DFT results

When PbCu2O2 (I41/amd) is calculated with DFT-PBEsol, the volume is 14.7 Å³/atom. When PbCu2O2 (C2/c) is measured, the volume is 15.08 Å³/atom (diffraction).

When monoclinic Be2Ge2P3Bi (No. 5) is calculated with optB86b-vdW, the volume is 19.8 Å³/atom.

When rhombohedral AuRhTe2 (No. 166) is calculated with AM05, the volume is 26.6 Å³/atom.

We ran PET-OMat-S (machine-learned potential) on rhombohedral Cu4Ni2Sn3Sb3 (No. 155) (+1% biaxial strain parallel to (11-20)) and found that its volume is 18.8 Å³/atom.

When Ga2Al2N3Sb (Cmm2) is calculated with DFT (r2SCAN), the volume is 14.6 Å³/atom.

We ran DFT-PBEsol on cubic Ba2ScAuO6 (No. 225) and found that its volume is 13.5 Å³/atom.

We ran DFT (LDA) on Na2YSbTe4 (P2/m) and found that its volume is 29.6 Å³/atom.

When rhombohedral CsNaSn2Cl6 (No. 146) is calculated with DFT-PBEsol, the volume is 31.3 Å³/atom.